DFT results

| Compound | Space group | expt. | Functional | Remark | Mean atomic volume [Å3/atom] |
|---|---|---|---|---|---|
| L10 PdPt | - | - | SevenNet-0 (machine-learned potential) | - | 15.6 |
| LiCuS | P6_3/mmc, hexagonal | - | r²SCAN | - | 14.8 |
| Zr3TaC4 | Pm-3m, cubic | - | PET-OMAD-S (machine-learned potential) | - | 12.2 |
| ordered BiSbSe0.25S1.25Te1.5 | Pm, monoclinic | - | PBE+D3(BJ) | - | 28.5 |
| MnPtSb | F-43m | volume = 19.81 Å³/atom (diffraction) | LDA | - | 19.0 |
| rock-salt GaN | Fm-3m | GaN (P63mc): volume = 11.52 Å³/atom (diffraction) | MS2 | - | 9.5 |
| sulvanite-type copper tantalum sulfide | - | - | PBEsol | - | 20.1 |
| ordered CdS0.75Se0.25 | P3m1, trigonal | - | PET-OMat-S (machine-learned potential) | - | 27.1 |
| ReMo3Sb2S4 | Pm, monoclinic | - | PBE | - | 19.3 |
| Nb2CN | R-3m | - | PBEsol | - | 10.8 |
| Li2CO3 | P21/m | Li2CO3 (C2/c): volume = 9.74 Å³/atom (diffraction) | PBEsol | - | 10.2 |
| NbNi2Al | Fm-3m | - | PET-OMat-S (machine-learned potential) | - | 13.4 |
| WPb2 | P6222 | - | EAM (force field) | doubtful: it relaxed to a cell whose proportions differ from the given one's by over 8% | 25.9 |
| ordered GaAs0.4Sb0.6 | R3m, rhombohedral | - | MACE-MPA-0 (machine-learned potential) | - | 27.4 |
| zinc-blende boron phosphide | - | volume = 11.77 Å³/atom (diffraction) | PBEsol | - | 11.6 |
| alpha-aluminum oxide | R-3c, rhombohedral | volume = 8.48 Å³/atom (diffraction) | r²SCAN | - | 8.5 |
| ZnNi2O4 | Fd-3m | - | SevenNet-0 (machine-learned potential) | - | 10.3 |
| Ta2TiVSe8 | C2/m | - | PBEsol | - | 20.6 |
| SrBiO2Br | Cmcm, orthorhombic | volume = 20.88 Å³/atom (diffraction) | LDA | - | 20.1 |
| silver sulphide | Cmcm, orthorhombic | Ag2S (P21/c): volume = 18.93 Å³/atom (diffraction) | PET-OMat-S (machine-learned potential) | - | 22.8 |
| zinc-blende InAs | F-43m | volume = 27.79 Å³/atom (diffraction) | RPBE+D3 | - | 29.3 |
| 3C-germanium carbide | - | - | PBE | - | 12.3 |
| ordered PbS0.5Se0.5 | P4/mmm, tetragonal | - | LDA | - | 26.2 |
| GaAl5P6 | Pmm2, orthorhombic | - | GFN1-xTB (tight binding) | - | 21.6 |